DFT results

Nb₇Co₆ in No. 166 (-0.5% axial strain in the [0001] direction) was studied in DFT-PBEsol, where its lattice parameter along the a axis equals 4.920 Å, its c-axis length equals 25.61 Å, its volumetric mass density equals 9.315 g/cc, its nearest-neighbor distance averaged over all atoms equals 2.509 Å, its minimum distance from Nb to its nearest neighbors equals 2.481 Å and its distance from niobium to the furthest atom in its first coordination sphere equals 3.121 Å.

manganese ditelluride in No. 194 was studied in DFT-r2SCAN (remark: doubtful: it includes the strain energy of another functional's geometry), where its E_form equals -0.28 eV per atom. As measured, MnTe2 (Pa-3) has a formation enthalpy of -124.7 kJ/mol (powder, 298 K, EMF with liquid electrolyte).

Within PBE+D3(BJ), CdZnSnO₄ in No. 74 (remark: doubtful) is found to have an orientationally averaged effective hole mass (harmonic average) of 2.004 m_e.

Within DFT-PBEsol, Ni₄GeSi₃ in No. 6 (remark: doubtful: it includes the strain energy of another functional's geometry) is found to have an E_form of -0.51 eV per atom.